Calculations on Y3GeTe2 (Immm) with r2SCAN+rVV10 yield an electric field gradient (EFG) V_zz at germanium nuclei of 4.53 ×10²¹ V/m², an electric field gradient asymmetry η at the germanium nucleus of 0.42, a magnitude of the Ge quadrupole coupling constant of 21.5 MHz, a highest pure quadrupole resonance frequency of germanium of 3.53 MHz, an electric field gradient (EFG) V_zz at tellurium nuclei of -4.66 ×10²¹ V/m² and an electric field gradient asymmetry η at the tellurium nucleus of 0.47.
With r²SCAN, we obtain for hexagonal NaBa3Ir2O9 (P6_3/mmc) a mean atomic volume of 14 Å³ per atom. As measured, NaBa3Ir2O9 (P63/mmc) has a volume of 14.50 Å³/atom (diffraction).